Simulation summary

According to DFT-PBEsol, Bi2WO6 (bismuth tungsten oxide) (C2/m, No. 12) has an atomic volume of 13.8 Å³ per atom. Experimentally, it has a volume of 14.40 Å³/atom (diffraction).

At the DFT-PBEsol level, a slab model of the (10-11) surface of Co2PtNi2 intermetallic (≈9-Å-thick layer with the outermost Co substituted by Pd, indices in the ordered crystal's lattice basis) shows a total magnetic moment per atom of 0.90 μ_B/atom.

At the MACE-MPA-0 (machine-learned potential) level, a (010) slab of FeAs4 (iron arsenide) (C2/m, No. 12) (t_film = 11.2 Å) shows a surface energy γ of 0.96 J m⁻².

At the PET-MAD-S 1.6 (machine-learned potential) level, ordered In0.2Ga0.8As0.2Sb0.8 (Cm, No. 8) shows a ΔHf of -0.25 eV/atom.

At the DFT-r2SCAN level, a slab model of the (11-20) surface of CTa2 (ca. 8 Å thick, outermost tantalum exchanged for scandium) shows an electron work function of 2.92 eV.

According to DFT-PBEsol, a (110) slab of Cs2Rh2NiS4 (cesium rhodium nickel sulfide) (Fmmm, No. 69) (t_film = 5.1 Å) has a mean density of states in a window of roughly ±0.2 eV centred on EF of 0.730 states/eV per atom, a spin polarization ratio near the Fermi energy of -0.71 % and a largest atomic spin magnetic moment of 0.487 μ_B.

At the DFT-HSE06 level, a substitutional Pd impurity at the Cu site in Sr2CuO3 (strontium copper oxide) (Immm, No. 71) (site fraction 1/5) shows a mean density of states in a window of roughly ±0.4 eV centred on EF of 0.055 states/eV per atom.

At the DFT-PBEsol level, BaSrTlInI6 (R3) (remark: doubtful) shows an average electron effective mass of 0.93 m₀.

According to r²SCAN+SOC, a substitutional Zr impurity at the W site (site 2 of 2) in W2Mo7Pt3 intermetallic (Pm, No. 6) (site fraction 1/4) has a mean density of states in a window of roughly ±0.4 eV centred on EF of 0.822 states/eV per atom.

According to DFT-PBEsol, the (110) surface of ScCu2Al (Fm-3m) (4.3 Å film) has an electron work function of 3.77 eV.

According to M08-HX, In3Se2S (P3m1, No. 156) has a theoretical largest spacing between adjacent energy levels near the Fermi level of 3.294 eV and a theoretical highest occupied to lowest unoccupied eigenvalue gap of 3.294 eV.

According to vdW-DF-C09, Cd substituting for In in InGaSe2 (Pmma) (1 in 8) (remark: doubtful: it includes the strain energy of another functional's geometry) has a substitutional energy of 0.70 eV.

At the DFT-r2SCAN level, a (100) slab of HfCoSi3 (hafnium cobalt silicide) (Cmmm, No. 65) (t_film = 3.8 Å) shows an average nearest-neighbor distance ⟨dNN⟩ of 2.365 Å, a vertical distance between the film's topmost and bottommost nuclei of 2.731 Å and a shortest interatomic contact of 2.260 Å.

At the DFT-r2SCAN level, a (11-20) slab of FrYO2 (francium yttrium oxide) (P63/mmc, No. 194) (t_film = 5.3 Å) shows a surface energy γ of 0.78 J m⁻².

According to r²SCAN+SOC, a (100) slab of ZrIrSi (zirconium iridium silicide) (Pnma, No. 62) (t_film = 6.5 Å) has a mean density of states in a window of roughly ±0.2 eV centred on EF of 0.716 states/eV per atom.

According to DFT-HSE06, the (110) surface of AgCu5 (P4/mmm) (3.7 Å film) has an electron work function of 4.57 eV.

According to DFT-PBEsol, a (110) slab of Mg5ZnO6 (magnesium zinc oxide) (P-4m2, No. 115) (t_film = 11.9 Å) has a conduction band minimum below the vacuum level of 3.17 eV.

At the DD-RSH-CAM level, a substitutional Se impurity at the Br site in RbBrCl2 (P63/mmc, No. 194) (site fraction 1/8) shows a theoretical highest occupied to lowest unoccupied eigenvalue gap of 4.012 eV, a cell spin magnetic moment of 1 μ_B and a largest atomic spin magnetic moment of 0.572 μ_B.

According to DFT-r2SCAN, a substitutional Nb impurity at the Sc site in CaScTiPt2 intermetallic (I-4m2, No. 119) (site fraction 1/5) has a mean density of states in a window of roughly ±0.4 eV centred on EF of 0.680 states/eV per atom.

According to DFT (LDA), a Ga4GeSb2Te(100) slab (I-42m, No. 121) (t_film = 9.0 Å) has a conduction band minimum below the vacuum level of 4.30 eV.

At the PET-OMat-S (machine-learned potential) level, a (11-20) slab of Fe4Ni3 intermetallic (R3m, No. 160) (t_film = 3.7 Å) shows a surface energy γ of 2.33 J m⁻².

According to DFT-HSE06, a (11-20) slab of PdGaO2 (palladium gallium oxide) (R-3m, No. 166) (t_film = 4.4 Å) has a theoretical band-gap energy of 0.00 eV.

At the DFT-HSE06 level, a slab model of the (10-10) surface of V6Au intermetallic (~10 Å thick ({541} of the parent cubic lattice), outermost V replaced by Mn) shows a mean density of states in a window of roughly ±0.2 eV centred on EF of 0.667 states/eV per atom.

According to r²SCAN+rVV10, the (010) surface of PdNiTe (Pnma) (7.5 Å film) has an electron work function of 4.83 eV.

According to DFT-r2SCAN, a tetragonal FeSi2(001) slab (t_film = 5.1 Å) has a surface energy γ of 2.30 J m⁻².

At the DFT-PBEsol level, a substitutional Mo impurity at the Si site in Si2N2O (Cmc21, No. 36) (site fraction 1/24) shows a cell spin magnetic moment of 2 μ_B.

According to DFT-r2SCAN, a substitutional Sn impurity at the Zn site (6-fold site) in tetragonal Zn2TiO4 (site fraction 1/8) has a unit-cell parameter a of 6.058 Å, a unit-cell parameter c of 8.435 Å, an avg. dopant–NN distance (6 neighbors) of 2.068 Å and a lattice volume change on a per-atom basis of 2.617 %.

At the DFT-r2SCAN level, a neutral vacant P site in La3PSe2 (Immm, No. 71) (30-atom host supercell) shows a mean density of states in a window of roughly ±0.4 eV centred on EF of 0.523 states/eV per atom.

According to DFT-HSE06, the (10-11) surface of VW8Mo4 (R-3m) (7.6 Å film) has an electron work function of 4.22 eV.

According to HSE12s, the (11-20) surface of CuGeAsS (R3m) (7.6 Å film) has an IP of 5.70 eV.

According to DFT-PBEsol, YRhPdZn intermetallic (F-43m, No. 216) has an atomic volume of 16.5 Å³ per atom.

According to DFT-r2SCAN, a (100) slab of Hf3Si (hafnium silicide) (I-4, No. 82) (t_film = 10.8 Å) has a surface energy γ of 2.08 J m⁻².